Computed values

Si2CN4 (space group Aea2, orthorhombic) was studied in WC (remark: doubtful), where its hole conductivity effective mass (directional harmonic mean) equals 1.899 m₀. Within DFT-PBEsol, Rh3Cd2In (space group P4/mmm, tetragonal) is found to have a B_0 of 167 GPa. Within DFT-r2SCAN, PdAuIn3 (space group P2/m, monoclinic) is found to have a unit-cell edge length a of 5.634 angstrom, a cell parameter along the b axis of 4.618 angstrom, a c of 8.141 angstrom, a density of 10.16 g/cm³, a ⟨d_NN⟩ of 2.760 angstrom and a β (conventional cell) of 91.00 °. Within BLYP, ordered Hg0.25Zn0.75Se (space group P-4m2, tetragonal) is found to have an electron band mass of 0.04 m₀. Ge4SeF6 (space group R3) was studied in DFT-HSE06, where its calculated minimum direct band gap equals 3.520 eV. Within HSE06+BSE, BaLaAlO4 (space group I4mm) (on the lattice of BaLaFeO4) (remark: doubtful) is found to have an exciton binding energy (lowest direct state) of 0.410 eV, a photon energy of the first optically allowed exciton resonance of 4.165 eV and a 589 nm refractive index with excitonic contributions included of 2.096. Ba3GeO (space group Pm-3m, cubic) was studied in DFT (LDA), where its calculated band gap E_g equals 0.00 eV. Experimentally, Ba3GeO (orthorhombic inverse perovskite, Pnma) has a band gap of 0.58 eV (ceramic, 300 K, diffuse reflectance). Within DFT-PBEsol, Sr2Rh2GeSi (space group P4mm, tetragonal) (-2% biaxial strain parallel to (001)) (remark: doubtful) is found to have an E_strain of 7.647 meV/atom. MnRh2WO8 (space group Cmmm, orthorhombic) (-3.6% biaxial strain parallel to (100)) was studied in DFT-r2SCAN, where its near-Fermi-level density of states (DOS, window half-width ≈ 0.4 eV) equals 0.303 states/eV per atom, its spin polarization around the Fermi energy equals 16.55 %, its highest spin moment of any atom equals 2.919 μB, its E_strain equals 54.36 meV/atom and its average in-plane normal stress (+ tensile, − compressive) equals -24.72 GPa. Within rVV10, C6F4BrNO (space group P21, monoclinic) is found to have a V/N of 13.8 Å3/atom. PbFCl-type BaFI was studied in DFT-PBEsol (remark: doubtful), where its hole conductivity effective mass (directional harmonic mean) equals 0.855 m₀. scheelite-type RbReO4 (under biaxial strain of +3% in the (100) plane, other dimensions fixed) was studied in PBEsol0, where its calculated minimum direct band gap equals 6.473 eV.